Computed values

Task: estimate the LDA result for Bi2S2Se (R-3m) (+1.6% uniaxial strain along [1-100]).
Answer: calculated energy band gap 0.6 eV

Q: What does HSE06 give for tetragonal ordered Sn0.5Ge0.5 (P4/nmm, tetragonal)?
A: The calculated energy band gap is 0.0 eV.

Q: What does r²SCAN+D3(BJ) give for tetragonal SrCuO2 (strontium copper oxide) (P4/mmm, tetragonal) (with the lattice vectors of CaCuO2)?
A: The calculated energy band gap is 0.0 eV.
When SrCuO2 (Cmcm) is measured, the optical gap is 1.42 eV (roughly, for light polarised along the Cu–O chains, at 300 K, by optical absorption and photoreflectance, on a single crystal).

Task: estimate the HSE06 result for cubic BaSrGe (barium strontium germanide) (F-43m, cubic) (with the lattice vectors of BaSrSi).
Answer: calculated energy band gap 0.6 eV

Q: What does rVV10 give for PbO (I4/m) (+2.4% shear strain between [100] and [001])?
A: The calculated energy band gap is 1.0 eV.
As measured, unstrained PbO (tetragonal, P4/nmm) has a band gap of 1.9 eV (indirect).

Task: estimate the SOGGA11-X result for trigonal TiSnS4 (titanium tin sulfide) (P-3m1, trigonal) ((0001) biaxial strain, ε = +1.5%).
Answer: calculated energy band gap 2.9 eV

Q: What does PBE0-1/3 give for 10H-SiC (P3m1) (+1% uniaxial strain along [0001], other dimensions held)?
A: The calculated energy band gap is 4.2 eV.
Measurements on unstrained SiC (6H, P63mc) find a band gap of 3.03 eV (300 K).

Q: What does PBEsol0+SOC give for orthorhombic In4GaBAs6 (C222, orthorhombic)?
A: The calculated energy band gap is 0.8 eV.